DFT results

DFT-HSE06 predicts that trigonal BiAgSe2 in P-3m1 has a calculated least direct gap of 1.37 eV, a calculated band gap with spin-orbit coupling of 0.45 eV and a calculated least direct gap with spin-orbit coupling of 1.00 eV.

DFT-HSE06 gives cubic FeLuBa2O6 in Fm-3m a calculated least direct gap of 2.31 eV.

DFT-HSE06 predicts that C4H10K2O12P4Zn2 in P-1 has a calculated least direct gap of 6.72 eV and a calculated band gap with spin-orbit coupling of 6.72 eV.

DFT-HSE06 predicts that BaAu2SnSe3S in P1 has a calculated least direct gap of 1.42 eV, a calculated band gap with spin-orbit coupling of 1.29 eV and a calculated least direct gap with spin-orbit coupling of 1.39 eV.

DFT-HSE06 predicts that orthorhombic HgKRb2F5 in Immm has a calculated least direct gap of 4.58 eV, a calculated band gap with spin-orbit coupling of 3.98 eV and a calculated least direct gap with spin-orbit coupling of 4.49 eV.

DFT-HSE06 predicts that Fr2PdC2 in P-3m1 has a calculated least direct gap of 2.53 eV, a calculated band gap with spin-orbit coupling of 2.45 eV and a calculated least direct gap with spin-orbit coupling of 2.45 eV.

r2SCAN+rVV10 predicts that monoclinic La6Cs2N2Te7 in C2/m has a calculated least direct gap of 1.70 eV and a calculated band gap with spin-orbit coupling of 1.47 eV.

DFT-HSE06 predicts that monoclinic HfZn2O4 in C2/m has a calculated least direct gap of 4.56 eV, a calculated band gap with spin-orbit coupling of 4.55 eV and a calculated least direct gap with spin-orbit coupling of 4.55 eV.

DFT-HSE06 gives Ca4Mn3AlO10 in Pm a calculated least direct gap of 2.04 eV.

DFT-HSE06 gives monoclinic Nb13NaO33 in C2/m a calculated least direct gap of 3.64 eV and a calculated band gap with spin-orbit coupling of 3.18 eV.

DFT-HSE06 predicts that SrAcAsSe in R3m has a calculated least direct gap of 1.76 eV, a calculated band gap with spin-orbit coupling of 1.39 eV and a calculated least direct gap with spin-orbit coupling of 1.68 eV.

r2SCAN+U gives monoclinic Gd2CuSe4O12 in P21/c a calculated least direct gap of 2.37 eV.

DFT-HSE06 gives Y2MnPdO6 in P21/c a calculated least direct gap of 1.99 eV.

DFT-HSE06 predicts that monoclinic CeOBr2 in P21/m has a calculated least direct gap of 2.24 eV, a calculated band gap with spin-orbit coupling of 1.98 eV and a calculated least direct gap with spin-orbit coupling of 1.98 eV.

DFT-HSE06 predicts that monoclinic Pt2LaBa3O9 in C2/c has a calculated least direct gap of 0.34 eV.

DFT-HSE06 predicts that monoclinic BiSm3O3 in C2/m (remark: 4f levels left out) has a calculated least direct gap of 1.12 eV, a calculated band gap with spin-orbit coupling of 0.66 eV and a calculated least direct gap with spin-orbit coupling of 1.00 eV.

DFT-HSE06 gives monoclinic BaO4 in P21/c a calculated least direct gap of 2.34 eV.

DFT-HSE06 predicts that monoclinic ZrLi2K2Se4 in C2/m has a calculated least direct gap of 1.67 eV and a calculated band gap with spin-orbit coupling of 1.59 eV.

DFT-HSE06 predicts that Gd7RuI12 in R-3 has a calculated least direct gap of 0.54 eV.

DFT-HSE06 predicts that orthorhombic AgNa2Br3 in Immm has a calculated least direct gap of 4.07 eV and a calculated band gap with spin-orbit coupling of 3.52 eV.

GW (G0W0 from r2SCAN) gives monoclinic SrSiN2 in P21/c a calculated least direct gap of 4.75 eV, a quasiparticle weight at valence top of 0.78, a quasiparticle weight at conduction bottom of 0.83, a calculated band gap with spin-orbit coupling of 4.60 eV and a calculated least direct gap with spin-orbit coupling of 4.75 eV. Experimentally, it has a band gap of 4.2 eV (powder, diffuse reflectance).

DFT-HSE06 gives triclinic C16H17N3O4 in P-1 a calculated least direct gap of 2.60 eV and a calculated band gap with spin-orbit coupling of 2.60 eV.

DFT-HSE06 predicts that tetragonal CuCe2KS5 in I4/mcm has a calculated least direct gap of 0.97 eV, a calculated band gap with spin-orbit coupling of 0.79 eV and a calculated least direct gap with spin-orbit coupling of 0.82 eV.

DFT-HSE06 predicts that Cs2Ca(TeO3)2 in R-3m has a calculated least direct gap of 5.06 eV, a calculated band gap with spin-orbit coupling of 4.93 eV and a calculated least direct gap with spin-orbit coupling of 5.06 eV.